According to r2SCAN+U, LiVSi2O6 (space group P21/c) has a maximum local moment m_max of 1.50 μB, a volume magnetization μ_0M of 0.00 T and a min(E_non-FM) − E_FM of -16 meV per magnetic atom. According to r2SCAN+rVV10, the lanthanum iron silicide LaFeSi (space group P4/nmm) has a maximum local moment m_max of 2.39 μB, a volume magnetization μ_0M of 0.00 T, a magnitude of the spin polarization at the Fermi level of 0.0 % and a min(E_non-FM) − E_FM of -145 meV per magnetic atom. At the r2SCAN+U level, the cesium manganese chloride Cs2MnCl4 (space group I4/mmm) shows a maximum local moment m_max of 4.49 μB, a volume magnetization μ_0M of 0.00 T and a min(E_non-FM) − E_FM of -24 meV per magnetic atom. When it is measured, the ordered moment is 4.9 μB (α (low-temperature, K2NiF4 type), for Mn, 4.2 K, neutron diffraction). At the DFT (r2SCAN) level, Fe6GeSi (space group P4/mmm) shows a maximum local moment m_max of 2.74 μB and a volume magnetization μ_0M of 1.35 T. At the r2SCAN+U+rVV10 level, Cr2GeO6 (space group P2_1) shows a maximum local moment m_max of 1.88 μB, a volume magnetization μ_0M of 0.55 T, a magnitude of the spin polarization at the Fermi level of 100 % and a min(E_non-FM) − E_FM of 17.8 meV per magnetic atom. At the r2SCAN+rVV10 level, the barium nickel fluoride Ba2NiF6 (space group I4/mmm) shows a maximum local moment m_max of 1.66 μB, a volume magnetization μ_0M of 0.00 T and a min(E_non-FM) − E_FM of -80 meV per magnetic atom. As measured, it has an ordered moment of 1.9 μB (tetragonal, for Ni, 4.2 K). At the r2SCAN+U level, the barium cobalt oxide Ba2Co3O8 (space group P-1) (remark: the magnetic order is undecided) shows a maximum local moment m_max of 2.29 μB and a volume magnetization μ_0M of 0.19 T. According to DFT (r2SCAN), Ca3Sn2 (space group P4/mbm) has a maximum local moment m_max of 0.07 μB, a volume magnetization μ_0M of 0.04 T, a magnitude of the spin polarization at the Fermi level of 60 % and a min(E_non-FM) − E_FM of 21 meV per magnetic atom. According to r2SCAN+rVV10, the rubidium europium bromide RbEuBr3 (space group Pnma) (remark: the magnetic order is undecided) has a maximum local moment m_max of 6.89 μB, a volume magnetization μ_0M of 0.44 T and a min(E_non-FM) − E_FM of 0.0 meV per magnetic atom. At the DFT (r2SCAN) level, the lithium osmium tungsten oxide LiOsWO6 (space group P4_2nm) shows a maximum local moment m_max of 1.17 μB, a volume magnetization μ_0M of 0.00 T and a min(E_non-FM) − E_FM of -138.2 meV per magnetic atom. According to DFT-PBE, the rubidium copper chloride Rb2CuCl4 (space group Cmce) has a maximum local moment m_max of 0.52 μB, a volume magnetization μ_0M of 0.00 T and a min(E_non-FM) − E_FM of 0.0 meV per magnetic atom. According to r2SCAN+U, the strontium manganese gallium oxide Sr2MnGaO5 (space group P4/mmm) has a maximum local moment m_max of 3.10 μB, a volume magnetization μ_0M of 0.00 T and a min(E_non-FM) − E_FM of -55 meV per magnetic atom. When Sr2MnGaO5 (Ima2) is measured, the ordered moment is 3.16 μB (for Mn, neutron powder diffraction). At the r2SCAN+U level, Cs2CoO3 (space group Cmcm) shows a maximum local moment m_max of 2.85 μB, a volume magnetization μ_0M of 0.00 T and a min(E_non-FM) − E_FM of -296 meV per magnetic atom. At the DFT (r2SCAN) level, the titanium mercury hydride Ti3HgH3 (space group Pm-3n) shows a maximum local moment m_max of 0.22 μB, a volume magnetization μ_0M of 0.20 T, a magnitude of the spin polarization at the Fermi level of 55 % and a min(E_non-FM) − E_FM of 10 meV per magnetic atom. At the r2SCAN+U+rVV10 level, the cesium tungsten chloride CsW2Cl7 (space group I4/mmm) shows a maximum local moment m_max of 1.68 μB, a volume magnetization μ_0M of 0.00 T and a min(E_non-FM) − E_FM of -23 meV per magnetic atom. At the DFT (r2SCAN) level, LaMnSi (space group P4/nmm) shows a maximum local moment m_max of 3.64 μB and a min(E_non-FM) − E_FM of -146.2 meV per magnetic atom. Measurements on LaMnSi (P4/nmm) find an ordered moment of 3.27 μB (powder, for Mn, 1.4 K, neutron diffraction).